Calculations on F4MnSn (P-1, No. 2) with r²SCAN+U yield a largest atomic moment of 4.25 μB, a magnetisation of 0.00 T and a lead of parallel spins over the best other order of -10 meV per magnetic atom. Calculations on In3O6V (R-3, No. 148) with HSE06 yield a largest atomic moment of 1.57 μB, a magnetisation of 0.00 T and a lead of parallel spins over the best other order of -1 meV per magnetic atom. Calculations on KBaMn4P4 (Cmmm) with r2SCAN yield a largest atomic moment of 3.53 μB, a magnetisation of 0.00 T, a size of the spin polarisation at Fermi level of 0.00 % and a lead of parallel spins over the best other order of -391 meV per magnetic atom. With r2SCAN, we obtain for MnNb8 (C2/m, No. 12) a largest atomic moment of 3.23 μB, a magnetisation of 0.00 T, a size of the spin polarisation at Fermi level of 0.00 % and a lead of parallel spins over the best other order of -39.8 meV per magnetic atom. With r²SCAN+U, we obtain for Ni2Mn3O8 (C2/m) a largest atomic moment of 2.59 μB, a magnetisation of 0.45 T and a lead of parallel spins over the best other order of -53 meV per magnetic atom. With r²SCAN+U, we obtain for F6Li2V (P42/mnm, No. 136) (remark: the magnetic order is undecided) a largest atomic moment of 0.78 μB, a magnetisation of 0.13 T and a lead of parallel spins over the best other order of 0.0 meV per magnetic atom. With r2SCAN, we obtain for Co2Fe8Ge (C2/m, No. 12) a largest atomic moment of 2.86 μB, a magnetisation of 2.24 T, a size of the spin polarisation at Fermi level of 34.5 % and a lead of parallel spins over the best other order of 62 meV per magnetic atom. Calculations on double perovskite La2LiO6Ru with r2SCAN yield a largest atomic moment of 1.55 μB, a magnetisation of 0.00 T and a lead of parallel spins over the best other order of -16 meV per magnetic atom. In the lab, La2LiO6Ru (P21/c) shows an ordered moment of 2.2 μB (for Ru, give or take 0.2, by neutron diffraction). With r2SCAN, we obtain for EuIn4Ni (Cmcm, No. 63) a largest atomic moment of 6.85 μB, a magnetisation of 0.00 T, a size of the spin polarisation at Fermi level of 0.00 % and a lead of parallel spins over the best other order of -15 meV per magnetic atom. With r2SCAN, we obtain for Ga3Ti5 (P63/mcm, No. 193) a largest atomic moment of 0.47 μB, a magnetisation of 0.16 T, a size of the spin polarisation at Fermi level of 44 % and a lead of parallel spins over the best other order of 7 meV per magnetic atom. With r²SCAN+U, we obtain for AlO3V (R-3, No. 148) (remark: the magnetic order is undecided) a largest atomic moment of 1.49 μB and a magnetisation of 0.00 T. Calculations on Co2(AsO4)Cl (P4/nmm) with r2SCAN yield a largest atomic moment of 2.54 μB, a magnetisation of 0.00 T and a lead of parallel spins over the best other order of -24 meV per magnetic atom. With r2SCAN, we obtain for FeRh3 (P63/mmc) a largest atomic moment of 3.36 μB, a magnetisation of 0.00 T, a size of the spin polarisation at Fermi level of 0.00 % and a lead of parallel spins over the best other order of -73 meV per magnetic atom. With r2SCAN, we obtain for Th6Mn23-type Fe23Lu6 a largest atomic moment of 2.84 μB, a magnetisation of 1.49 T, a size of the spin polarisation at Fermi level of 9 % and a lead of parallel spins over the best other order of 58 meV per magnetic atom. Calculations on trirutile Cr2O6W with r2SCAN yield a largest atomic moment of 2.36 μB, a magnetisation of 0.00 T and a lead of parallel spins over the best other order of -23 meV per magnetic atom. As measured, it has an ordered moment of 2.14 μB (for Cr, 4.2 K). Calculations on Ba4Ga3Si (Pmm2, No. 25) with r2SCAN yield a largest atomic moment of 0.10 μB, a magnetisation of 0.00 T, a size of the spin polarisation at Fermi level of 0.00 % and a lead of parallel spins over the best other order of -11 meV per magnetic atom. Calculations on Co5GeMn6 (Pmmm, No. 47) with r2SCAN yield a largest atomic moment of 3.32 μB, a magnetisation of 1.54 T, a size of the spin polarisation at Fermi level of 95 % and a lead of parallel spins over the best other order of -109 meV per magnetic atom. Calculations on FeGe3Mn2 (Cmmm, No. 65) with r2SCAN yield a largest atomic moment of 2.44 μB, a magnetisation of 0.81 T, a size of the spin polarisation at Fermi level of 6 % and a lead of parallel spins over the best other order of 8 meV per magnetic atom. Calculations on LiMn4N4 (I4/m, No. 87) with r2SCAN yield a largest atomic moment of 2.71 μB, a magnetisation of 0.00 T, a size of the spin polarisation at Fermi level of 0.00 % and a lead of parallel spins over the best other order of -284 meV per magnetic atom. With r²SCAN+U, we obtain for Bi3V16O32 (P1) (remark: the magnetic order is undecided) a largest atomic moment of 1.39 μB, a magnetisation of 0.46 T and a lead of parallel spins over the best other order of 1.2 meV per magnetic atom. With r²SCAN+rVV10, we obtain for 1T-niobium ditelluride (P-3m1, No. 164) (remark: the magnetic order is undecided) a largest atomic moment of 0.21 μB, a magnetisation of 0.00 T, a size of the spin polarisation at Fermi level of 0.00 % and a lead of parallel spins over the best other order of -2 meV per magnetic atom. Calculations on B2CrO6Sc (R-3, No. 148) with HSE06 (remark: the magnetic order is undecided) yield a largest atomic moment of 2.50 μB, a magnetisation of 0.38 T and a lead of parallel spins over the best other order of 0.0 meV per magnetic atom. With revTPSS, we obtain for MnNbSi (P-62m, No. 189) a largest atomic moment of 1.82 μB, a magnetisation of 0.00 T, a size of the spin polarisation at Fermi level of 0.00 % and a lead of parallel spins over the best other order of -97 meV per magnetic atom. With r2SCAN, we obtain for Ni7Si (Fm-3m, No. 225) a largest atomic moment of 0.87 μB, a magnetisation of 0.51 T, a size of the spin polarisation at Fermi level of 64 % and a lead of parallel spins over the best other order of 32 meV per magnetic atom. Calculations on B2 TiCo (Pm-3m) with OFR2 yield a largest atomic moment of 1.15 μB, a magnetisation of 0.39 T, a size of the spin polarisation at Fermi level of 67 % and a lead of parallel spins over the best other order of 48 meV per magnetic atom. Calculations on B2GeMn5 (I4/mcm, No. 140) with r2SCAN yield a largest atomic moment of 2.65 μB, a magnetisation of 1.44 T, a size of the spin polarisation at Fermi level of 25 % and a lead of parallel spins over the best other order of 39 meV per magnetic atom. With r²SCAN+U, we obtain for Li4Ni3O16Sn5 (P1, No. 1) (remark: the magnetic order is undecided) a largest atomic moment of 1.67 μB, a magnetisation of 0.15 T and a lead of parallel spins over the best other order of 1 meV per magnetic atom. With HSE06, we obtain for HfVO4 (P2/c) (remark: the magnetic order is undecided) a largest atomic moment of 0.77 μB, a magnetisation of 0.00 T and a lead of parallel spins over the best other order of -1 meV per magnetic atom. Calculations on IrNiO4 (Cmmm, No. 65) with r2SCAN yield a largest atomic moment of 1.47 μB, a magnetisation of 0.00 T, a size of the spin polarisation at Fermi level of 0.00 % and a lead of parallel spins over the best other order of -16 meV per magnetic atom. Calculations on CMn2Rh (P63/mmc, No. 194) with r2SCAN yield a largest atomic moment of 2.69 μB, a magnetisation of 0.00 T, a size of the spin polarisation at Fermi level of 0.00 % and a lead of parallel spins over the best other order of -48 meV per magnetic atom. Calculations on MoO6V3 (R3, No. 146) with r²SCANh yield a largest atomic moment of 1.55 μB, a magnetisation of 0.00 T and a lead of parallel spins over the best other order of -93 meV per magnetic atom. With r²SCAN+U, we obtain for FeKLi2O3 (Cmcm, No. 63) a largest atomic moment of 3.65 μB, a magnetisation of 0.00 T and a lead of parallel spins over the best other order of -157 meV per magnetic atom.